crystal	symmetry	case	method	result	measured
diamond cubic elemental silicon	-	-	GGA-PBEsol	volume per atom 20.1 A^3/atom	volume 20.02 Å³/atom (diffraction)
Ru2GeSi	P21	(100) surface, 9.5 Å film	PET-OMAD-S+D3(BJ) (machine-learned potential)	γ$_{surf}$ 2.85 J/m^2	-